Computed values

r2SCAN+rVV10 gives AuAgS [No. 11] (-2% equibiaxial strain in (100)) a volume per atom of 21.7 Å³ per atom.

HSE predicts that CuMo₃ [No. 223] has a volume per atom of 14.5 Å³ per atom.

SevenNet-l3i5 (machine-learned potential) predicts that ordered In₀.₄Ga₀.₂Al₀.₄As [No. 119] has a volume per atom of 26.0 Å³ per atom.

HSE gives Hf2GaBi3 [P-4m2] (-3% biaxial strain in the (001) plane) a volume per atom of 22.9 Å³ per atom.

HSE predicts that RhMoZrHf [No. 99] (under an applied pressure of 6 GPa) has a volume per atom of 17.2 Å³ per atom.

GGA-PBEsol gives ordered AuGaSe₀.₅S₁.₅ [No. 8] a volume per atom of 23.8 Å³ per atom.

GGA-PBEsol predicts that Ru₄AlTa [No. 216] has a volume per atom of 14.9 Å³ per atom.

GFN1-xTB (tight binding) gives Ti₂Se₃ [No. 167] a volume per atom of 20.1 Å³ per atom.

GGA-PBEsol gives In4PAsSb2 [R3m] a volume per atom of 30.6 Å³ per atom.

r2SCAN+SOC predicts that Na2Al2Po3Te [Fmm2] has a volume per atom of 31.5 Å³ per atom.

r2SCAN+D3(BJ) predicts that Si₄GeC₃ [No. 215] has a volume per atom of 12.6 Å³ per atom.

GGA-PBEsol gives ordered MnS₀.₅Te₀.₅ [No. 31] (under an applied pressure of 1.5 GPa) a volume per atom of 23.6 Å³ per atom.

HISS+SOC gives Au₃Pt [No. 12] (+2.4% equibiaxial strain in (001)) a volume per atom of 16.9 Å³ per atom.

Experiment gives unstrained SrSiO3 (C2/c) a volume of 14.87 Å³/atom (293 K, diffraction). GGA-PBEsol gives pseudowollastonite-type strontium metasilicate (+3.6% equibiaxial strain in (001)) a volume per atom of 15.4 Å³ per atom.

r2SCAN-L predicts that InLa₂MgN [No. 123] has a volume per atom of 23.9 Å³ per atom.

r2SCAN+D4 gives ordered In₀.₂Ga₀.₆Al₀.₂N [No. 44] a volume per atom of 11.8 Å³ per atom.

Measurements on SrCO3 (Pnma) find a volume of 12.76 Å³/atom (diffraction). SCAN gives SrCO₃ (strontium carbonate) [No. 160] a volume per atom of 12.7 Å³ per atom.

MACE-MPA-0 (machine-learned potential) gives ordered AlSnSe₀.₅S₁.₅ [No. 42] a volume per atom of 24.6 Å³ per atom.

mBEEF predicts that InBiSe2 [R3m] has a volume per atom of 31.4 Å³ per atom.

r2SCAN+SOC gives V₂Si [No. 140] a volume per atom of 13.1 Å³ per atom.

LDA predicts that NbMn [Pm-3m] has a volume per atom of 13.5 Å³ per atom.

PET-OMat-S (machine-learned potential) gives Nb2Pt3 [I4/mmm] a volume per atom of 16.9 Å³ per atom.

HSE predicts that In₂Ru₂LaC [No. 123] has a volume per atom of 18.2 Å³ per atom.

LDA predicts that GaTi₆As₂ [No. 189] has a volume per atom of 15.4 Å³ per atom.

r2SCAN+rVV10 gives WGeSi [No. 43] a volume per atom of 14.1 Å³ per atom.

PET-OMat-S (machine-learned potential) gives CoRuZrSc [No. 99] (+1.2% equibiaxial strain in (100)) a volume per atom of 16.7 Å³ per atom.

WC gives Cu₃Ba₂S₅ [No. 65] (+3% equibiaxial strain in (001)) a volume per atom of 24.4 Å³ per atom.

In experiments on LiCl (Fm-3m), the volume is 17.00 Å³/atom (diffraction). PET-OMat-S (machine-learned potential) gives LiCl (lithium chloride) [No. 194] a volume per atom of 20.0 Å³ per atom.

r²SCAN gives W₃Hf [No. 123] a volume per atom of 16.8 Å³ per atom.

r2SCAN+D3(BJ) predicts that ordered In₀.₈Ga₀.₂As₀.₆Sb₀.₄ [No. 160] (under an applied pressure of 1.5 GPa) has a volume per atom of 28.8 Å³ per atom.

HSE predicts that ScCoFeGe2 [I-4m2] (-2.25% biaxial strain in the (001) plane) has a volume per atom of 14.2 Å³ per atom.

LDA gives BaCa2Ag [P4/mmm] a volume per atom of 32.0 Å³ per atom.